DFT results

- tetragonal Mg$_2$HgZn$_2$S$_5$ [I$\bar{4}$m2], under 1.5 GPa pressure: DFT (r2SCAN) atomic volume 21.5 A^3/atom
- tetragonal dimanganese arsenide [P4/nmm], +1% [100] uniaxial strain: hybrid DFT (HSE06) atomic volume 17.9 A^3/atom [measured: unstrained Mn2As (P4/nmm): volume = 14.86 Å³/atom (diffraction)]